DFT results

At the revPBE level, ZrAu2 [I4/mmm] shows a spin moment of Zr of 0.12 μB.

At the vdW-DF2 level, Ca4LaO(BO3)3 [Cm] shows an elastic constant C33 of 147 GPa, an elastic constant C44 of 32.3 GPa and an elastic constant C66 of 45.0 GPa.

According to DFT (r2SCAN), MnP-type PtGe [Pnma] has a lattice constant a of 5.777 Å, a lattice constant b of 3.712 Å and a lattice constant c of 6.125 Å. Measurements on it find a = 5.75, b = 3.72, c = 6.11 Å (powder, X-ray diffraction, on the paper's own axes).

At the DFT (PBE) level, orthorhombic cobalt(II) orthosilicate [Pnma, #62] shows a spin moment of Co of 2.45 μB. When Co2SiO4 (Pnma) is measured, the ordered moment is 3.9 μB (for Co, 4.2 K, Co1 (4a) site, neutron diffraction).

At the CAM-B3LYP level, monoclinic KCu4AsS4 [P21, #4] (on the r2SCAN structure) shows a theoretical band gap of 5.02 eV.

According to RPBE, Ta [Im-3m] has a volume of 18.6 Å³ per atom. Measurements on it find a volume of 18.01 Å³/atom (diffraction).

According to vdW-DF-cx, alpha-manganese(II) molybdate has a volume of 13.9 Å³ per atom. In the lab, it shows a volume of 14.23 Å³/atom (diffraction).

At the revPBE+D3 level, HgSb4S8 [C2/c] shows a volume of 22.4 Å³ per atom. When it is measured, the volume is 24.23 Å³/atom (diffraction).

According to DFT (r2SCAN), hexagonal titanium diboride has a lattice constant c of 3.223 Å. In the lab, it shows a = 3.028, c = 3.228 Å.

At the r²SCAN+D4 level, CaCl2-type calcium dibromide [Pnnm, #58] shows a theoretical band gap of 5.15 eV.

According to RPBE, B2 CoAl [Pm-3m] has an elastic constant C33 of 286 GPa, an elastic constant C44 of 136 GPa and an elastic constant C66 of 136 GPa.

According to DFT (PBEsol), RbBiGeS4 [P21/c] has a volume of 26.9 Å³ per atom. Measurements on RbBiGeS4 (P21/c) find a volume of 27.41 Å³/atom (153 K, diffraction).